Within AM05, a (010)-oriented Co2 Hf1 Si2 W1 surface (No. 26) (thickness t = 21.2 Å) is found to have a density of states within about 0.2 eV of the Fermi energy of 0.602 states/eV per atom.
Al1 In1 P1 Sb1 (No. 160) was studied in GGA-PBE, where its a equals 4.265 Å and its lattice parameter c equals 21.35 Å.
Cu4 O1 S1 (No. 215) was studied in MACE-MPA-0 (machine-learned potential), where its volume per atom equals 16.5 A^3/atom.
3C-silicon carbide was studied in PET-MAD-S 1.6 (machine-learned potential), where its volume per atom equals 10.3 A^3/atom. In experiments on it, the volume is 10.35 Å³/atom (diffraction).